DFT results

Q: What does r2SCAN+U give for trigonal WMnBaO6 in P312?
A: The conduction-band density-of-states effective mass is 3.6 m₀, the NC (300 K) is 1.7e+20 cm⁻³, the separation between the lowest conduction band and the next one of the same spin is 0.35 eV, the spin splitting between the conduction band edges is 0.84 eV, the hole effective mass is 3.0 m₀ and the effective hole mass for density of states calculations is 2.8 m₀.

Q: What does r2SCAN meta-GGA give for tetragonal GaCoMo in I4mm?
A: The first-neighbor distance r(Co–Ga) is 2.47 Å and the first-neighbor distance r(Mo–Co) is 2.57 Å.

Task: estimate the r2SCAN meta-GGA result for Li4Be3P3O12Cl sodalite.
Answer: average Bader volume of Li 3.3 Å^3, average Bader volume of Be 1.3 Å^3, average Bader volume of P 2.7 Å^3, average Bader volume of O 16.0 Å^3 and average Bader volume of Cl 39.7 Å^3

Q: What does r2SCAN+rVV10 give for monoclinic C8H14INO2Si in P2_1?
A: The first-order pressure coefficient of the electronic gap is 30.1 meV/GPa, the computed band gap volume deformation potential is -0.31 eV, the computed direct band gap deformation potential ∂Eg,dir/∂ln V is -0.36 eV and the bulk modulus is 10.2 GPa.

Q: What does r2SCAN+rVV10 give for triclinic C16H26O2S2 in P-1?
A: The average Bader volume of C is 9.5 Å^3, the average Bader volume of H is 6.3 Å^3, the average Bader volume of O is 18.7 Å^3 and the average Bader volume of S is 17.6 Å^3.

Task: estimate the r2SCAN shifted to the HSE06 gap result for Gd3BiRu4O14 in R-3m.
Answer: refractive index n (λ → ∞) 2.92, electronic dielectric constant 8.54, 589 nm refractive index 2.41, birefringence Δn at long wavelengths 0.317, double refraction for 589 nm light 0.247 and direct optical absorption onset E_onset at 1 μm⁻¹ 1.62 eV

Task: estimate the r2SCAN+rVV10 result for orthorhombic Rb2S5 (rubidium pentasulfide) in P2_12_12_1.
Answer: C44 6.7 GPa, C55 7.0 GPa and C66 8.4 GPa

Q: What does r2SCAN meta-GGA give for tetragonal AuCu2Pt9 in P4/mmm?
A: The 5d-projected electron count per Pt site in the occupied bands is 9.0, the centre of gravity of the occupied Pt 5d states with respect to the Fermi energy is -3.30 eV, the 3d-projected electron count per Cu site in the occupied bands is 9.7, the centre of gravity of the occupied Cu 3d states with respect to the Fermi energy is -2.25 eV, the 5d-projected electron count per Au site in the occupied bands is 9.6 and the centre of gravity of the occupied Au 5d states with respect to the Fermi energy is -4.51 eV.

Q: What does r2SCAN meta-GGA give for monoclinic VKP2S7 in C2?
A: The TN is 5.4 K, the TMF is 9.8 K, the paramagnetic Curie–Weiss temperature is -13 K, the magnon band width is 3.3 meV, the fastest spin-wave speed is 2.1 km/s and the minimum spin-wave velocity is 0.73 km/s.

Task: estimate the r2SCAN meta-GGA result for monoclinic Rh7Y3P4 in C2/m.
Answer: DOS at the Fermi level 0.59 per eV per atom

Q: What does HSE06 hybrid DFT give for rhombohedral RbInC2O6 in R-3?
A: The computed bandgap energy is 5.3 eV.

Task: estimate the r2SCAN meta-GGA result for RbNdBeF6 in P21/m.
Answer: me* at 6° from [101] 0.73 m₀, conduction-band effective mass along b 0.81 m₀ and me* at 13° from [10−1] 0.99 m₀

Q: What does r2SCAN meta-GGA give for orthorhombic RbSrB3H12 in Pna2_1?
A: The average Bader volume of Rb is 30.1 Å^3, the average Bader volume of Sr is 18.1 Å^3, the average Bader volume of B is 3.8 Å^3 and the average Bader volume of H is 10.9 Å^3.

Task: estimate the r2SCAN meta-GGA result for the 119Sn Mössbauer spectrum of triclinic Sn4Na8O11 in P1.
Answer: average Mössbauer isomer shift (IS) referenced to CaSnO3 or SnO2 0.60 mm/s

Task: estimate the r2SCAN meta-GGA result for rhombohedral In3Au3Sb in R-3.
Answer: atomic volume 25 Å³ per atom

Q: What does HSE06 hybrid DFT give for tetragonal MnGa2S4 (manganese thiogallate) in I-42m?
A: The computed minimum direct band gap is 2.64 eV.
Experiment gives MnGa2S4 (I-4) a band gap of 3.75 eV (single crystal, along c, spectroscopic ellipsometry).